P2 S6 Sn1, 2D sheet, +4% biaxial strain in its plane
functional: DFT-PBE
average nearest-neighbor distance: 2.125 Å
z_max − z_min of the atomic positions: 3.396 Å
smallest first-neighbour distance of tin: 2.650 Å
longest Sn bond length in the first coordination shell: 2.650 Å

Cl1 H1 O1 Ti1 [Pmm2], -1.6% biaxial strain in the (001) plane
functional: DFT-PBEsol
unit-cell parameter a: 2.917 Å
length of lattice vector b: 2.940 Å
lattice parameter c: 5.474 Å
mass density: 3.549 g/cm3
average nearest-neighbor distance: 1.635 Å
smallest first-neighbour distance of hydrogen: 0.996 Å

BaPbF4 [R-3m], on the lattice of SrPbF4
functional: DFT-r2SCAN
computed Eg^dir: 5.237 eV

Al1 Mn2 Sb1 [P21]
functional: DFT-PBE
average volume per atom: 15.2 A^3/atom

AlBAs2 [P3m1]
functional: rev-vdW-DF2
near-Fermi-level density of states (DOS, window half-width ≈ 0.2 eV): 0.313 states/eV per atom

Mg6 S4 Sn1 Te3 [Immm], +1% biaxial strain in the (001) plane, other dimensions held
functional: DFT-PBEsol
average nearest-neighbor distance: 2.675 Å
smallest first-neighbour distance of magnesium: 2.565 Å
longest Mg bond length in the first coordination shell: 2.980 Å

H [Cmmm]
functional: DFT (LDA)
conduction-band effective mass: 0.47 m_0

zircon-type LuPO4 [I41/amd]
functional: DFT-PBEsol
lowest optical phonon frequency at Γ (imaginary shown as negative): 112.3 1/cm
mean electronic dielectric constant ε∞: 3.397
isotropically averaged refractive index n(λ → ∞): 1.843
birefringence Δn (ne − no): 0.103
experiment: refractive index 1.855 (at 589 nm, along c)

Fe1 Se1, 2D sheet, +2% uniaxial strain along a shortest lattice vector
functional: DFT-PBE
remark: doubtful
workfunction: 4.39 eV

Bi4 I1 O4 P1 [C2/m]
functional: DFT-PBEsol
computed electronic band gap: 0.24 eV

wurtzite MgO, -1.6% uniaxial strain along [1-100]
functional: MACE-MPA-0+D3(BJ) (machine-learned potential)
average volume per atom: 11.8 A^3/atom
experiment: unstrained MgO (Fm-3m): volume 9.28 Å³/atom (77 K, diffraction)

TaWSe4 [P-6m2], +0.5% biaxial strain in the (0001) plane
functional: DFT (LDA)
near-Fermi-level density of states (DOS, window half-width ≈ 0.2 eV): 0.426 states/eV per atom